DFT results

1. stannite Cu2HgSnSe4 (I-42m): MACE-MPA-0 (machine-learned potential) average volume per atom 26 Å^3/atom [lab value: volume 24.25 Å³/atom (diffraction)]
2. TlNO2(10-10) slab (P3_121), 6.4 Å thick layer: DFT (r2SCAN) E_surf 0.1 J/m²
3. NbSnS2Se2 (C2/m), two-dimensional structure, 2 monolayers: r²SCAN+D3(BJ) electron work function 5.6 eV
4. Co3Pt2Ni4(100) slab (C2/m), 11.4 Å thick layer: HISS (remark: doubtful: the cells may be in different spin or electronic states, so their differences needn't come from the stated change) net magnetic moment μ 1.2 μB per atom
5. Fr2AsP2 (Fmmm), Va_{P}^0 defect, 30-site supercell, all Δμ = 0 relative to the elemental phases: vdW-DF2 (remark: doubtful: it includes the strain energy of another functional's geometry) energy of formation 1.3 eV
6. Y2PdGa (P4/mmm), (110) surface, 4.9 Å film: hybrid DFT (HSE06) (remark: doubtful) electronic density of states near the Fermi level (within about 0.2 eV) 0.923 states/eV per atom
7. Li2UN2 (P-3m1), neutral Li-on-U antisite, 30-atom cell: hybrid DFT (HSE06) electronic density of states near the Fermi level (within about 0.4 eV) 0.092 states/eV per atom, spin polarization P close to the Fermi level 95.96 %, M_tot per cell 7 μ_B, largest local magnetic moment (spin contribution) 1.564 μ_B
8. KCuHfS3 (Cmcm), Va_{Cu}^0 defect, 36-site supercell, all Δμ = 0 relative to the elemental phases: r²SCAN+rVV10 energy of formation 1.2 eV
9. CsBiSSe (R3m): DFT (PBEsol) polycrystalline shear modulus in the Voigt-Reuss-Hill approximation 20.66 GPa, modulus of elasticity (Hill average) 52.41 GPa, elastic tensor component C11 65.09 GPa, elastic tensor component C12 18.53 GPa, elastic tensor component C13 26.19 GPa, elastic tensor component C33 68.60 GPa
10. CoAsS(010) slab (Pca2_1), 11.0 Å thick layer: DFT (PBEsol) VBM depth below vacuum 4.8 eV
11. Ra2AsI (R-3m), Va_{I}^0 defect, 28-atom supercell: B3LYP calculated E_LUMO − E_HOMO 0.868 eV, M_tot per cell 1 μ_B, largest local magnetic moment (spin contribution) 0.011 μ_B
12. GaO (Immm), (010) surface, 6.0 Å film: PBEsol+D3 VBM depth below vacuum 5.3 eV